CsRb2IrO4 (I-4m2, No. 119) by PBE0 => largest atomic spin magnetic moment 0.979 Bohr magnetons
Cd3Be2S3Te2 (I-4m2, No. 119) by GGA-PBEsol => E_f -0.50 eV/atom
alpha-diplatinum silicide, uniaxial strain ε = -1% along [110] by HSE => cell volume per atom 15.2 Å^3/atom [measured: unstrained Pt2Si (I4/mmm): volume 15.49 Å³/atom (diffraction)]
CoPtSi (P6_3/mmc, No. 194) by DFT-LDA => density of states within about 0.2 eV of the Fermi energy 0.547 states/eV per atom
Zr3Ti3Sn2Pb (P-62m, No. 189) by r²SCAN-L (remark: doubtful: it includes the strain energy of another functional's geometry) => E_f -0.33 eV/atom
Hf2Sn3Se10 (P-3m1, No. 164) by r²SCAN+D3(BJ) => cell volume per atom 25.9 Å^3/atom
Cu3BrI2 (Imm2) by GGA-PBEsol => cell volume per atom 24.8 Å^3/atom
LaRuMnSi2 (I-4m2, No. 119) by DFT-LDA => density of states within about 0.2 eV of the Fermi energy 0.836 states/eV per atom, spin polarization near the Fermi level -37.46 %, largest atomic spin magnetic moment 1.825 Bohr magnetons
ordered Pt5Al0.5Ga0.5As (I4/mmm, No. 139) by GGA-PBEsol => E_f -0.44 eV/atom
Mn2FePt2CoAl2 (P-4m2) by PET-OMat-S (machine-learned potential) => cell volume per atom 13.2 Å^3/atom
TlCdCrF6 (P312, No. 149) by vdW-DF2 => calculated bandgap energy 2.27 eV
SrNbPO2 (P4/mmm) by GGA-PBEsol => E_f -1.99 eV/atom
δ-tantalum(III) nitride by LAK => density of states within about 0.2 eV of the Fermi energy 0.410 states/eV per atom, average band velocity magnitude at E_F 9.977 10⁵ m/s
SrPt2PbGe (P4/nmm) by PET-OMAD-S (machine-learned potential) (remark: without LO-TO splitting) => top zone-centre optical mode 237 1/cm
Mn2V2Se3S3 (Pm) by r²SCAN => E_f -0.96 eV/atom
Ag5Pt4Ni (Pmmm) by r²SCAN+rVV10 (remark: doubtful) => cell volume per atom 15.6 Å^3/atom
Sc2ZrPd (P4/mmm, No. 123), (001) biaxial strain, ε = -1% by optB86b-vdW => calculated bandgap energy 0.00 eV
ordered Cs0.5Rb1.5PdH4 (P-4, No. 81), under 1 GPa by HLE17 => calculated E_g (direct) 3.639 eV
Sr5BiPO2 (Cm) by r²SCAN => strong-absorption edge at α = 10 × 10⁴ cm⁻¹ 2.204 eV, power reflection coefficient at 589 nm 28.87 %, RI at 589 nm 3.285, extinction coefficient κ (λ = 589 nm) 0.336, RI at 193 nm 1.382, extinction coefficient κ (λ = 193 nm) 1.333
ordered Ca0.5Sr0.5TiO3 (I-42m, No. 121), under 4 GPa by PBEsol+U => calculated E_g (direct) 2.766 eV
SrB2S4 (R-3, No. 148), (0001) biaxial strain, ε = +2% by GGA-PBEsol (remark: doubtful) => effective mass of electrons 1.26 m_0
KBiCl6 (R-3m) by r²SCAN => E_f -1.03 eV/atom
Sr2HfTiSe6 (P4mm), at 1.5 GPa by r²SCAN-L => density of states within about 0.2 eV of the Fermi energy 0.151 states/eV per atom
Li2GeCl4 (I4/mmm, No. 139) by HSE (remark: doubtful: it includes the strain energy of another functional's geometry) => E_f -1.20 eV/atom